Task: estimate the DFT-PBEsol result for Cd3Hg3S4Te2 (P3m1, no. 156).
Answer: volume per atom 28.0 A^3/atom

Task: estimate the DFT-r2SCAN result for Gd9ZnGa2 (Cmmm, no. 65).
Answer: volume per atom 28.8 A^3/atom

Q: What does OFR2 give for Mo2Al3 (I4/mmm, no. 139) (-2.4% isotropic strain within the (001) plane)?
A: The volume per atom is 14.7 A^3/atom.

Task: estimate the DFT-r2SCAN result for YBiTe (P4/nmm, no. 129).
Answer: volume per atom 30.0 A^3/atom

Task: estimate the DFT (LDA) result for C24H15NF6O8S8 (P-1, no. 2).
Answer: volume per atom 9.7 A^3/atom

Task: estimate the PET-OMat-S+D3(BJ) (machine-learned potential) result for GaAlBAs2P (P2_1, no. 4).
Answer: volume per atom 18.6 A^3/atom

Q: What does DFT-r2SCAN give for Hf2TaNiSi4 (Pmm2, no. 25)?
A: The volume per atom is 15.5 A^3/atom.

Task: estimate the DFT-PBEsol result for hexagonal germania (uniaxially strained by +1.5% along [1-100]).
Answer: volume per atom 13.7 A^3/atom
In the lab, unstrained GeO2 (P3121) shows a volume of 13.54 Å³/atom (298 K, diffraction).

Task: estimate the DFT-PBEsol result for AgZn5 (P4/mmm, no. 123).
Answer: volume per atom 14.5 A^3/atom

Task: estimate the r²SCAN+D3(BJ) result for SnZnSe2 (P3m1, no. 156).
Answer: volume per atom 27.5 A^3/atom

Task: estimate the vdW-DF2 result for V2CoGa (Immm).
Answer: volume per atom 13.4 A^3/atom

Q: What does DFT-PBEsol give for Sc4Pd2AgIn (R-3m, no. 166)?
A: The volume per atom is 19.0 A^3/atom.

Task: estimate the SevenNet-0 (machine-learned potential) result for Y3CoScS7 (P6_3, no. 173).
Answer: volume per atom 21.2 A^3/atom

Q: What does r²SCAN+D3(BJ) give for Xe (Fmmm)?
A: The volume per atom is 68.1 A^3/atom.

Q: What does PET-OMat-S (machine-learned potential) give for ZnNi5 (R32, no. 155)?
A: The volume per atom is 11.2 A^3/atom.

Task: estimate the DFT-r2SCAN result for CaMnO2 (P4/mmm, no. 123) (remark: not the ground state).
Answer: volume per atom 12.1 A^3/atom

Q: What does r²SCAN+rVV10 give for Hf3SnS5Se3 (P3m1, no. 156)?
A: The volume per atom is 23.7 A^3/atom.

Q: What does DFT (LDA) give for ScAgCuAl (F-43m, no. 216)?
A: The volume per atom is 15.4 A^3/atom.

Task: estimate the DFT-r2SCAN result for ZrTi4N5 (I4/mmm).
Answer: volume per atom 10.1 A^3/atom

Task: estimate the PBE+U result for SrPdFeF6 (P-31c, no. 163).
Answer: volume per atom 16.2 A^3/atom

Q: What does MACE-MPA-0 (machine-learned potential) give for FeCoPd6 (P4/mmm, no. 123) (at a pressure of 5 GPa)?
A: The volume per atom is 14.3 A^3/atom.

Task: estimate the DFT-r2SCAN result for VRu2NbN4 (P3m1, no. 156).
Answer: volume per atom 10.0 A^3/atom

Task: estimate the PET-MAD-S 1.6 (machine-learned potential) result for Zr4Ru2NiGa (R-3m, no. 166) (uniaxially strained by -0.8% along [0001]).
Answer: volume per atom 17.4 A^3/atom

Task: estimate the PET-MAD-S 1.6 (machine-learned potential) result for La2Au6Si (P-3m1, no. 164).
Answer: volume per atom 21.1 A^3/atom